| Formula | Symmetry | System | observed | Theory | Result |
|---|---|---|---|---|---|
| Zn2SiO4 | #148 | spin-unpolarized | Zn2SiO4 (R-3): volume 12.52 Å³/atom (diffraction) | r²SCAN+U | volume 12.4 Å³/atom |
| SrRu2Te5 | #14 | - | - | r2SCAN | density 7.01 g/cm³; energy above competing phases 125 meV/atom; cohesive energy 3.90 eV/atom |